Computed values

- In₂BiSbTe₆ (space group Cm), two-dimensional structure, thickness of 2 layers: PBE+D3(BJ) energy of cleavage 0.44 J m⁻²
- Ba₂Te₃ (space group I4₁md): DFT (PBE) mean atomic volume 39.5 Å3/atom
- TiInAlMgN₄ (space group P3m1), neutral vacant magnesium site, supercell of 32 atoms: HSEsol (remark: doubtful: the moment doesn't fit the electron count, so bands are partly filled on this k-mesh) calculated largest spacing between adjacent energy levels near the Fermi level 0.483 eV, calculated highest occupied to lowest unoccupied eigenvalue gap 0.000 eV, total spin moment per cell 1.5 Bohr magnetons, maximum site-projected spin moment 0.343 Bohr magnetons
- GeSi₂N₄ (010) surface (space group P2₁/m), 5.9 Å thin film: DFT (PBEsol) (remark: doubtful: it includes the strain energy of another functional's geometry) surface energy 2.61 J m⁻²
- Pb₃Sn₅S₂Se₂Te₄ (space group P1): MACE-MPA-0 (machine-learned potential) enthalpy of formation -0.40 eV atom⁻¹
- KNbO3 (space group Amm2), neutral O vacancy (5-fold site), 30-atom cell: r2SCAN meta-GGA average nearest-neighbor outward relaxation at the defect site 0.075 Å, max. displacement of host atoms 0.161 Å
- B33 NiZr (space group Cmcm): r2SCAN meta-GGA mean density of states in a window of roughly ±0.2 eV centred on E_F 0.575 states/eV per atom, average band velocity magnitude at E_F 3.511 10⁵ m/s
- C15 Co₂Ti, scandium substituting for titanium, 12.5% Sc doping: DFT (PBEsol) unit-cell parameter a 6.589 Å, doped-site bond distance d_avg, averaged over the 16 nearest neighbours 2.796 Å, ΔV_atom/V_atom 1.170 %
- Sn₂CuZr (space group P4/nmm): PET-OMat-S (machine-learned potential) lowest q = 0 optical phonon frequency ν_opt (minus sign if imaginary) 49.97 cm⁻¹
- Ga3AsSb2 (space group Imm2), (010) surface, 19.0 Å film: DFT (PBEsol) ionization energy 4.54 eV
- WO2F2, sheet: DFT-LDA conduction band minimum below the vacuum level 6.43 eV
- WSiO₄ (space group Cmmm): DFT (PBEsol) unit-cell parameter a 6.364 Å, unit cell dimension b 6.602 Å, unit cell dimension c 2.680 Å, D_calc 8.139 g cm⁻³, mean nearest-neighbour distance 1.813 Å, average distance from W to its 6 nearest neighbors 2.023 Å
- Mg4CdO5 (space group Immm), (010) surface, 4.4 Å film: DFT (PBE) mean nearest-neighbour distance 2.144 Å, distance between the top and bottom atomic planes of the slab 2.748 Å, shortest interatomic distance 2.103 Å
- SnGeSTe (space group Cm): r2SCAN meta-GGA calculated VBM–CBM gap 0.63 eV
- CdBaO₂ (space group P4/mmm): PBE+D3(BJ) (remark: doubtful) mean density of states in a window of roughly ±0.4 eV centred on E_F 0.120 states/eV per atom
- Pb8SeS7, sheet: revTPSS (remark: doubtful: the cell and its end members may not have kept one structure) E_mix (reference: PbSe and PbS sheets of the same type) 2.608 meV per atom
- Sn₃HfS₅Se₂Te (space group P1): PET-MAD-S 1.6 (machine-learned potential) bulk modulus 41 GPa
- Re₂Na₂AsP (space group P4mm), neutral vacant sodium site (next to 1 As, 4 Na, 4 P and 4 Re), 24-atom supercell at +3% (001) epitaxial strain: DFT (PBE) mean density of states in a window of roughly ±0.4 eV centred on E_F 0.638 states/eV per atom
- CuNi3, (111) film, about 8 Å thick, with Pt for the outermost Cu: DFT (PBEsol) mean nearest-neighbour distance 2.453 Å, out-of-plane distance between the outermost atoms 6.210 Å, d_NN between a substituted site and the rest of the film 2.466 Å
- Sc2V (space group P-6m2), (11-20) surface, 11.7 Å film: DFT (PBEsol) mean density of states in a window of roughly ±0.2 eV centred on E_F 1.096 states/eV per atom, spin polarization P close to the Fermi level -25.44 %, maximum site-projected spin moment 2.131 Bohr magnetons
- Nb₂Zr₃HfN₆ (space group P-6m2), tin substituting for zirconium (site 1 of 2), 8.33% Sn doping: r2SCAN meta-GGA unit-cell parameter a 3.100 Å, unit cell dimension c 16.68 Å, doped-site bond distance d_avg, averaged over the 6 nearest neighbours 2.401 Å, ΔV_atom/V_atom 0.820 %
- Ni3Fe (space group I4/mmm), (100) surface, 5.3 Å film: DFT (PBE) surface energy 2.34 J m⁻²
- TaPb₂FeO₆ (space group Fm-3m), calcium substituting for iron, 1/4 substitution: DFT (PBEsol) ΔE_sub -1.89 eV
- K2NaLiTa4O12 (space group Amm2): SevenNet-l3i5 (machine-learned potential) mean atomic volume 12.9 Å3/atom
- NaNCO (11-20) surface (space group R3m), 5.2 Å thin film: DFT (PBEsol) conduction band minimum below the vacuum level 1.55 eV
- tantalum diarsenide (100) surface (space group C2/m), 8.1 Å thin film: r2SCAN meta-GGA electron work function 4.71 eV
- NbHf₃S₈ (space group P2/m), neutral niobium-on-hafnium antisite defect (site 1 of 3), 24-site supercell, all Δμ = 0 relative to the elemental phases: MACE-MPA-0 (machine-learned potential) (remark: doubtful: it includes the strain energy of another functional's geometry) defect formation enthalpy ΔH_f 1.82 eV
- Ba2ZrHfO6 (space group P4/mmm), neutral Ba vacancy, 30-atom cell: DFT (PBEsol) (remark: doubtful) total spin moment per cell 0.442 Bohr magnetons, maximum site-projected spin moment 0.043 Bohr magnetons
- NbTiS₄ (space group Cmmm): DFT (PBE) mean atomic volume 20.0 Å3/atom
- fcc cobalt metal: DFT (PBE) mean atomic volume 11.0 Å3/atom [lab value: volume = 11.17 Å³/atom (diffraction)]
- SnNbS₄ (space group C2/m), two-dimensional structure, layer count 1: PBE+D3(BJ) (remark: doubtful) electron work function 5.52 eV
- gamma-trigermanium tetranitride (space group Fd-3m), sulfur substituting for nitrogen, 1/16 substitution: PBE+D3(BJ) (remark: doubtful: it includes the strain energy of another functional's geometry) ΔE_sub 2.13 eV